Computed values

We ran AK13 on CaIn2GeO6 in R-3 and found that its theoretical minimum direct energy gap is 3.822 eV. We ran DFT-r2SCAN on Ni3BaSi in P4/nmm, #129 and found that its theoretical Eg is 0.0 eV. When Ni2La2O5 in C2/c, #15 (at 6 gigapascals) is calculated with TM, the DOS within ~0.4 eV of EF is 0.109 states/eV per atom, the electron spin polarization in an energy window around EF is -36.84 % and the highest spin moment of any atom is 1.450 Bohr magnetons. We ran DFT-r2SCAN on Zn2PbMg2Te5 in R3m, #160 and found that its formation energy per atom is -0.7 eV atom⁻¹. When AgPd2Cr in P4/mmm, #123 (at 4 gigapascals) is calculated with rVV10, the DOS within ~0.2 eV of EF is 0.782 states/eV per atom, the average vF is 3.291 10⁵ m/s, the electron spin polarization in an energy window around EF is 69.59 %, the highest spin moment of any atom is 3.321 Bohr magnetons, the MAE per atom (> 0 for easy axis) is 0.018 meV/atom and the E_MCA/V (easy axis positive) is 0.182 MJ/m³. When C7H8Cl2O4 in C2, #5 is calculated with HSE06+D3 (remark: doubtful), the hole eff. mass (directional harmonic avg.) is 8.155 mₑ. When NaSb in P21/c, #14 is calculated with revTPSS, the electron band mass is 0.27 mₑ. When Sn2Hf3O10 in R-3m, #166 is calculated with DFT-r2SCAN, the formation energy per atom is -2.9 eV atom⁻¹. Experiment gives OsCaBa2O6 (Fm-3m) a volume of 14.60 Å³/atom (diffraction). We ran DFT-PBEsol on OsCaBa2O6 in I4/m, #87 (remark: not the ground state; doubtful: the cell's symmetry or starting geometry may have kept it from a lower structure) and found that its volume per atom is 14 Å3/atom. When Ag2GeS3 in Cmc21 (+1.6% biaxial strain in the (100) plane) is calculated with SevenNet-l3i5 (machine-learned potential), the strain energy Es is 2.016 meV/atom and the mean in-plane stress (negative in compression) is 0.844 GPa. We ran DFT-r2SCAN on Ga3In2P4Sb in Cm, #8 (uniaxial strain ε = -2.4% along [010]) and found that its theoretical Eg is 0.9 eV. When Sn3Zn2Pb3S8 in Cm, #8 is calculated with PET-OMAD-S (machine-learned potential), the formation energy per atom is -0.5 eV atom⁻¹.